Computed values

hafnium titanate in #12 (+3% [010] uniaxial strain, lateral dimensions fixed) was studied in DFT (PBEsol), where its mean electron mass equals 0.83 electron masses.
Within GFN1-xTB (tight binding), Mo₃SnS₄Se₄ in #25 (under biaxial strain of -2.25% in the (010) plane, other dimensions fixed) (remark: doubtful: it relaxed to a cell whose proportions differ from the given one's by over 8%) is found to have a density of states within about 0.4 eV of the Fermi level of 0.281 states/eV per atom, an energy relative to the unstrained cell of 10.35 meV/atom and a mean in-plane stress, positive in tension of -3.977 GPa.
Within DFT (PBE), Ti3HfCN3 in R3m is found to have a density of states within about 0.2 eV of the Fermi level of 0.360 states/eV per atom.
Within MACE-MPA-0+D3(BJ) (machine-learned potential), the strontium zirconium titanium oxide Sr₃ZrTi₂O₉ in #164 is found to have an elastic constant C44 of 108.8 GPa.
Within GW (G0W0 from PBE), rock-salt KCl in Fm-3m (at 4 GPa) is found to have a calculated smallest direct gap of 8.557 eV. Experimentally, KCl (NaCl structure, Fm-3m) at ambient pressure has a band gap of 8.5 eV (approximate value).
Within vdW-DF-C09, MgCdGe₂O₄ in #160 (remark: doubtful: it includes the strain energy of another functional's geometry) is found to have an energy of formation of -1.53 eV per atom.
Ba2BiPbS6 in C2/m was studied in DFT (PBEsol), where its energy of formation equals -0.97 eV per atom.
Within DFT (PBE), the tantalum tungsten nitride TaWN₂ in #156 (+1.6% (0001) biaxial strain) is found to have a strain normal to the (0001) plane of -1.421 %.
Within DFT (PBE), the Pt-Co-Al compound PtCoAl in #156 is found to have a density of states within about 0.2 eV of the Fermi level of 0.920 states/eV per atom, a mean Fermi velocity of 2.887 10⁵ m/s, a spin polarisation near the Fermi level of -34.71 %, a largest spin moment on one atom of 0.844 μB, a Drude plasma energy (mean over directions) of 4.872 eV and a Drude plasma energy (in the basal plane) of 5.520 eV.
the vanadium zirconium titanium nitride V₂ZrTiN₄ in #25 was studied in PET-OMat-S (machine-learned potential), where its energy of formation equals -1.36 eV per atom.
quartz-type boron orthophosphate (+3% (0001) biaxial strain) was studied in DFT (PBEsol), where its volume equals 10.2 Å³ per atom. When unstrained BPO4 (P3121) is measured, the volume is 9.48 Å³/atom (diffraction).
the beryllium yttrium niobium silicide Be₂YNbSi₂ in #164 (+2% (0001) biaxial strain) was studied in DFT (PBEsol), where its volume equals 15.0 Å³ per atom.